Calculated properties

Within r2SCAN+U, Cr$_2$OF$_5$ (C2) (remark: the magnetic order is undecided) is found to have a net magnetic moment μ of 0.62 μ_B/atom.
Cs$_2$ZnSiS$_4$ (Imm2) was studied in hybrid DFT (HSE06), where its net magnetic moment μ equals 0.00 μ_B/atom.
CoAsO$_4$ (P3$_1$21) was studied in hybrid DFT (HSE06), where its mean atomic volume equals 14.9 Å³ per atom.
Within PBEsol, Reuss's bound at 300 K, ThP$_2$ (Pnma) is found to have a Reuss lower bound on the bulk modulus at T = 300 K from GGA-PBEsol of 105 GPa.
Within r2SCAN+D4, GeCl$_2$F$_2$ (P2$_1$/c) is found to have a formation enthalpy of -1.83 eV/atom.
Within r2SCAN+rVV10, CsK$_2$Au$_3$Bi$_2$ (P6$_3$/mmc) is found to have a shear modulus G of 9 GPa and a modulus of elasticity in tension of 23 GPa.
KGaTe$_2$ (I4/mcm) was studied in r2SCAN+rVV10, where its mean atomic volume equals 31.5 Å³ per atom.
TlCdCl$_3$ (Pnma) was studied in r2SCANh, where its calculated E$_g$^dir equals 4.48 eV, its calculated SOC-corrected band gap equals 3.88 eV, its theoretical density equals 5.27 g/cm^3 and its energy above the lowest-energy combination of other phases equals -21 meV atom⁻¹. Measurements on TlCdCl3 (phase not stated) find a density of 5.31 g/cm³.
Mg$_2$Pd$_4$HgBi (P4/mmm) was studied in DFT (r2SCAN), where its mean atomic volume equals 17.4 Å³ per atom.
Within r2SCAN+rVV10, ReO$_3$Cl (Pmn2$_1$) is found to have a crystal lattice energy of 58.7 kJ mol⁻¹.
Na$_2$MnCl$_4$ (Pbam) was studied in r2SCAN+rVV10, where its maximum on-site magnetic moment equals 4.42 μ_B, its saturation magnetisation μ_0M_s equals 0.00 T and its ferromagnetic stabilization energy relative to the lowest competing magnetic order equals -2 meV per magnetic atom.
Within DFT (r2SCAN), Ti8Pt3B6 (Cmmm) is found to have a theoretical density of 8.39 g/cm^3, an energy above the lowest-energy combination of other phases of 63 meV atom⁻¹, a cohesive energy of 6.32 eV/atom and a total DOS at the Fermi energy of 0.49 per eV per atom.
CoH3TeO6 (P63) (compare: mixture) was studied in DFT (PBE), where its V$_{atom}$ (PBE) equals 9.80 Å³ per atom and its energy of formation calculated with the PBE functional equals -0.932 eV/atom.
Within DFT (r2SCAN), Cu$_2$BeSiTe$_4$ (I$\bar{4}$) is found to have a theoretical density of 5.60 g/cm^3 and a cohesive energy of 3.37 eV/atom.
Within DFT (r2SCAN), Ca$_6$Ni$_8$Zn$_{15}$ (Fm$\bar{3}$m) is found to have a net magnetic moment μ of 0.04 μ_B/atom.
Cu₂PtCl₆ (C2/m, #12) was studied in hybrid DFT (HSE06), where its calculated E$_{gap}$ equals 1.16 eV.
Within r2SCAN+rVV10, RaIBr (P4/nmm) is found to have a mean atomic volume of 40.3 Å³ per atom.
CoMnPdF$_6$ (P312) was studied in r2SCAN+U, where its formation enthalpy equals -2.23 eV/atom.
Within DFT (PBE), Ru2TiSi (Fm-3m) is found to have a theoretical density of 8.56 g/cm^3, an energy above the lowest-energy combination of other phases of -179 meV atom⁻¹, a cohesive energy of 6.71 eV/atom and a total DOS at the Fermi energy of 0.02 per eV per atom.
Ag$_2$Se (Pnma) (start: HSE06) was studied in G0W0@HSE06, where its smallest direct quasiparticle gap from G0W0 on top of HSE06 equals 0.43 eV and its minimum direct gap minus fundamental gap (G0W0 on HSE06) equals 0.09 eV. Experimentally, Ag2Se (P212121) has a band gap of 0.08 eV (293 K).
Within DFT (r2SCAN), LuScPtZn (P4/nmm) is found to have a net magnetic moment μ of 0.00 μ_B/atom.
Within DFT (r2SCAN), TbAsS (Pnma) is found to have a formation enthalpy of -1.82 eV/atom.
Within r2SCAN+U, Li$_4$Fe$_3$TiO$_8$ (C2/m) is found to have a mean atomic volume of 9.2 Å³ per atom.
Within DFT (r2SCAN), PtAu$_3$ (R$\bar{3}$m) is found to have a net magnetic moment μ of 0.00 μ_B/atom.
Within DFT (r2SCAN), GdWNiB$_6$ (Imm2) is found to have a theoretical density of 8.76 g/cm^3, a cohesive energy of 6.40 eV/atom and a total DOS at the Fermi energy of 0.35 per eV per atom.
Within DFT (r2SCAN), La$_5$PtSi$_4$ (Cmcm) is found to have a theoretical density of 6.42 g/cm^3, an energy above the lowest-energy combination of other phases of 20 meV atom⁻¹, a cohesive energy of 5.29 eV/atom and a total DOS at the Fermi energy of 0.56 per eV per atom.
Within DFT (PBE), CsMnF$_4$ (P4/mbm) is found to have a net magnetic moment μ of 0.67 μ_B/atom.
Within r2SCAN+U+rVV10, LiTiCl$_3$ (Fddd) is found to have a formation enthalpy of -1.94 eV/atom.
Within DFT (r2SCAN), CoCrO(PO$_4$) (C2/c) is found to have a net magnetic moment μ of 0.00 μ_B/atom.
hexagonal LiMnBO$_3$ was studied in r2SCAN+U, where its mean atomic volume equals 10.1 Å³ per atom. In the lab, it shows a volume of 10.11 Å³/atom (diffraction).
Within r2SCAN+U, Li$_3$Co$_2$(PO$_4$)(P$_2$O$_7$) (P1) is found to have a net magnetic moment μ of 0.00 μ_B/atom.
KMgScSe$_3$ (R3m) was studied in hybrid DFT (HSE06), where its calculated E$_g$^dir equals 3.16 eV.